DFT results

rhombohedral ordered GeTe0.25Se0.75 in R3m, rhombohedral by PBEsol -> bulk modulus 48 GPa [experiment: GeTe0.25Se0.75 (alloy, P63mc): bulk modulus = 20 GPa (synchrotron powder XRD in a diamond anvil cell)]
hexagonal NbWCo6 in P-6m2, hexagonal, (0001) biaxial strain, ε = +1.2% by MACE-MPA-0 (machine-learned potential) -> volume 12.1 Å³ per atom